Computed values

- Cu2Ni3 [R-3m], under 8 GPa: MACE-MPA-0 (machine-learned potential) cell volume per atom 10.8 Å³ per atom
- FeCr2S4 [C2/m]: r2SCAN cell parameter a 11.66 Å, cell parameter along the b axis 3.168 Å, lattice constant c 5.696 Å, crystal density 5.041 g/cm^3, average nearest-neighbor distance 2.239 Å, cell angle beta (conventional cell) 115.6 deg; vs experimental value: a = 12.84, b = 3.44, c = 5.94 Å (X-ray diffraction, on the paper's own axes), density 4.19 g/cm³ (Cr3S4 type)
- I2IrO [Immm]: HSE12s calculated band-gap energy 0.00 eV
- Si5Sn [I-4m2]: vdW-DF3-opt2 formation energy from the elements 0.10 eV/atom
- BPSi2 [I-42d], under 8 GPa: PBEsol (remark: without LO-TO splitting) highest Γ-point phonon frequency 821 cm-1
- As2Au2CaSr [Imm2]: SevenNet-l3i5 (machine-learned potential) θ_D from the mean sound velocity 185.3 K
- CuZn2GaTe4 [I-42m], -0.8% biaxial strain in the (100) plane: MACE-MPA-0 (machine-learned potential) wavenumber of the lowest-lying optical phonon at the Brillouin zone centre (negative if imaginary) 54.49 cm-1
- Al3MoSc2 [R-3m]: HSE06 DOS within ~0.2 eV of E_F 0.524 states/eV per atom
- CrRh [Pmma], under 2 GPa: LDA DOS within ~0.2 eV of E_F 1.015 states/eV per atom, Fermi-surface average of v_F 3.476 10⁵ m/s
- NiCu2Sn2 [P-6m2], +1.2% shear strain between [1-100] and [0001]: MACE-MPA-0 (machine-learned potential) E(ε) − E(0) 0.212 meV atom⁻¹, shear component of the stress tensor 0.339 GPa
- HfO3Zn [R3c]: LDA formation energy from the elements -2.93 eV/atom
- BeSSe4Zn4 [R3m]: r2SCAN wavenumber of the lowest-lying optical phonon at the Brillouin zone centre (negative if imaginary) 42.42 cm-1
- Pt3AuZn4 [P4/mmm]: PBEsol resistivity ρ at 300 K 5.9 μΩ·cm
- F2NiO2Sr2 [I4/mmm]: PBEsol+DMFT calculated band-gap energy 2.08 eV
- Ti3SnN2 [P63/mmc]: PBEsol formation energy from the elements -1.45 eV/atom
- Al3Fe4 [I4/mmm], +4.5% [001] uniaxial strain: r2SCAN+SOC net spin moment 1.34 Bohr magnetons per atom
- Ag6Sc3Y [Amm2]: AM05 (remark: doubtful: it includes the strain energy of another functional's geometry) formation energy referenced to the I4/mmm phases of Sc2Ag3 and Y2Ag3 10.73 meV atom⁻¹
- Se4TiZr [P2/m], -2% [010] uniaxial strain: HSE06+D3(BJ) cell volume per atom 21.7 Å³ per atom; vs experimental value: unstrained Se4TiZr (P2/m): volume 23.13 Å³/atom (diffraction)
- Ba2CaO8Ta2 [R-3m]: r2SCAN+D3(BJ) (remark: doubtful) hole effective mass (harmonic mean over directions) 2.708 m0
- Au3Cd2Si [R-3m]: r2SCAN cell volume per atom 18.4 Å³ per atom
- GdInTm [P6_3/mmc]: LDA DOS within ~0.4 eV of E_F 4.080 states/eV per atom, spin polarisation of the electronic states near the Fermi level -84.77 %, maximum site-projected spin moment 6.905 Bohr magnetons
- Lu5O12ScW [P1]: HSE12+SOC calculated band-gap energy 4.83 eV
- chalcopyrite copper thiogallate: r2SCAN+D3(BJ)-ATM formation energy from the elements -0.77 eV/atom
- Ge3Hf3N8 [R-3m]: r2SCAN+D3(BJ) formation energy from the elements -0.82 eV/atom